Simulation summary

Hf5ZrO3 (space group R3) by DFT-HSE06 -> atomic volume 15 Å³ per atom
InY2Zn (space group Amm2, #38) by DFT-r2SCAN -> average DOS within approximately ±0.2 eV of the Fermi level 0.836 states/eV per atom, ⟨vF⟩ 3.219 10⁵ m/s, energy relative to the P4/mmm phase 42.62 meV atom⁻¹
Rb3NbSeTe3 (space group R3m) by DFT (LDA) -> me* 0.91 m₀
Al8NbTi3 (space group Cm, #8), uniaxial [010] strain of +2%, laterally clamped by DFT-r2SCAN -> calculated band gap Eg 0.0 eV
B4Fe2Mo (space group Immm, #71), (001) plane strained biaxially by +1% by DFT-r2SCAN -> unit-cell parameter a 3.033 Å, unit-cell edge length b 3.074 Å, cell length c 12.61 Å, calculated density 7.086 g/cm3, ⟨dNN⟩ 1.955 Å, minimum first-shell coordination distance d_min of Mo 2.345 Å; vs expt.: B4Fe2Mo (Immm): a = 2.987, b = 3.097, c = 12.75 Å (single crystal, 293 K, single-crystal X-ray diffraction, on the paper's own axes)
Cs2HgRb2Sb2 (space group R-3m, #166), in the Cs2K2HgSb2 lattice by PET-MAD-S 1.6 (machine-learned potential) -> c44 3.32 GPa, ν_VRH 0.324, polycrystalline longitudinal elastic wave velocity vl 2.121 km/s, polycrystalline transverse sound velocity 1.083 km/s, Debye temperature derived from elastic moduli 97.72 K
Se2Ti (space group P63/mmc, #194) by r2SCAN+rVV10 -> average DOS within approximately ±0.2 eV of the Fermi level 0.267 states/eV per atom, energy difference ΔE with respect to the octahedral 1T phase 138.9 meV atom⁻¹
Al6CuNiPt2 (space group P3m1, #156), in the Pt2NiAgAl6 lattice by r2SCAN+rVV10 -> average DOS within approximately ±0.2 eV of the Fermi level 0.192 states/eV per atom
BeCdHgSe3 (space group P3m1, #156) by DFT-HSE06 -> calculated minimum vertical band gap 1.215 eV, hole eff. mass (directional harmonic avg.) 0.267 m₀
WOF4 (space group C2/c) by DFT-PBEsol -> calculated band gap Eg 4.5 eV
Co4MnNi4 (space group I4/mmm, #139) by DFT-PBEsol -> average DOS within approximately ±0.2 eV of the Fermi level 1.256 states/eV per atom, spin polarisation near the Fermi level -49.33 %, polycrystalline shear modulus in the Voigt-Reuss-Hill approximation 99.47 GPa, Hill-averaged Young's modulus 257.4 GPa, c11 383.1 GPa, c12 71.99 GPa
Au5Ge (space group R32, #155) by MACE-MPA-0 (machine-learned potential) -> polycrystalline shear modulus in the Voigt-Reuss-Hill approximation 6.49 GPa, Hill-averaged Young's modulus 19.11 GPa, c11 132.2 GPa, c12 118.7 GPa, c13 105.2 GPa, c33 132.7 GPa
cation-ordered rock-salt Li3NbO4 by GW (G0W0 from r2SCAN) -> calculated minimum vertical band gap 6.331 eV
N8Sn5Zr (space group R-3m, #166) by DFT-r2SCAN (remark: doubtful) -> hole eff. mass (directional harmonic avg.) 1.235 m₀
I3La, 2D form by DFT-PBEsol -> ⟨dNN⟩ 3.210 Å, geometric thickness (center to center of the outermost atoms) 4.825 Å, unit-cell parameter a 4.363 Å, unit-cell edge length b 9.910 Å, average nearest-neighbor distance at the 8-coordinate La site 3.271 Å
C (space group C2/m, #12), [100] axis strained uniaxially by -1% by DFT-r2SCAN -> longest C bond length in the first coordination shell 1.586 Å, strain averaged over the two transverse directions 0.062 %
Pd7Pt3 (space group Amm2, #38) by PBEsol+DMFT -> largest screened d-shell local moment in the paramagnetic phase 0.112 μB, maximum short-time (τ = 0) d-shell moment 0.779 μB, m*/m_band 1.115
Au4La3Si4Y (space group C2/m, #12) by PET-OMat-S (machine-learned potential) -> incompressibility 87 GPa
Ga4InNaSe8 (space group P-42m, #111) by DFT-PBEsol -> me* 0.15 m₀
C4H4N2O3 (space group P-1, #2), external pressure of 3 GPa by PBEsol+D3(BJ) -> calculated minimum vertical band gap 2.609 eV
InTlF6 (space group P-3) by DFT-HSE06 -> calculated density 5.420 g/cm3, ⟨dNN⟩ 2.111 Å, unit-cell parameter a 5.567 Å, cell length c 14.84 Å
Al5Cu2Ni2Pt (space group P4mm, #99) by MS1 -> atomic volume 13 Å³ per atom
Cs2KMg2Te4Tl (space group Cm, #8), +1.5% shear, axes [100] and [010] by DFT-HSE06 -> ⟨dNN⟩ 3.105 Å, minimum first-shell coordination distance d_min of K 3.355 Å, longest K bond length in the first coordination shell 3.949 Å
SrMg2Cd2 (space group I4/mmm) by DFT-PBEsol -> calculated density 4.504 g/cm3, ⟨dNN⟩ 2.987 Å, unit-cell parameter a 4.540 Å, cell length c 12.92 Å, average nearest-neighbor distance at the 5-coordinate Cd site 2.892 Å
InGa3PSb3 (space group Amm2), +1.5% biaxial strain in the (100) plane by DFT-PBEsol -> reflectance at 589 nm 42.97 %, refractive index at a wavelength of 589 nm 4.132, refractive index at a wavelength of 193 nm 0.747, extinction coefficient at 193 nm 2.216
CdCoFe (space group P63/mmc, #194) by PET-OMat-S (machine-learned potential) -> formation energy per atom 0.4 eV atom⁻¹
Cd6BeTe7 (space group R3m) by MACE-MPA-0 (machine-learned potential) -> formation energy per atom -0.4 eV atom⁻¹
CdCl4Ti2 (space group C2/m, #12), in the Ti2CdBr4 lattice by DFT-PBEsol -> Debye temperature derived from elastic moduli 174.2 K
MnPSiO (space group Pmc21) by PET-OMat-S (machine-learned potential) -> frequency of the lowest Γ-point optical mode (negative values denote imaginary frequencies) -56.46 cm^-1
InO8ScTa2 (space group P2, #3) by DFT-r2SCAN -> calculated density 7.524 g/cm3, ⟨dNN⟩ 1.961 Å, unit-cell parameter a 4.836 Å, unit-cell edge length b 5.757 Å, cell length c 5.151 Å, angle β between the conventional lattice vectors a and c 91.32 °
MoNbW5 (space group Cm, #8), (001) plane strained biaxially by -1.5% by DFT-PBEsol (remark: doubtful: it relaxed to a cell whose proportions differ from the given one's by over 8%) -> average DOS within approximately ±0.2 eV of the Fermi level 0.408 states/eV per atom, elastic strain energy 11.08 meV atom⁻¹, average in-plane stress (tensile positive) -7.393 GPa
Hf2S6V (space group R-3, #148), external pressure of 3 GPa by vdW-DF2 -> calculated band gap Eg 0.0 eV